Calculated properties

crystal, space group, system, theory, result, lab value
Al, Fm-3m, -, PET-OMAD-S (machine-learned potential), cell volume per atom 16.2 A^3/atom, volume 16.41 Å³/atom (diffraction)
Ba2Sb, "Fm-3m, No. 225", on the lattice of Ba2As, r²SCAN, N(E) within ~0.2 eV of EF 0.642 states/eV per atom; ⟨vF⟩ 3.813 10⁵ m/s; directionally averaged bare plasma frequency 2.587 eV; ρ0λ averaged over transport directions 32.02 10⁻¹⁶ Ω m², -
SrSbBiO6, "P312, No. 149", -, r²SCAN, formation energy per atom -1.78 eV atom⁻¹, -
RuAu, "P-3m1, No. 164", -, BEEF-vdW, cell volume per atom 16.3 A^3/atom, -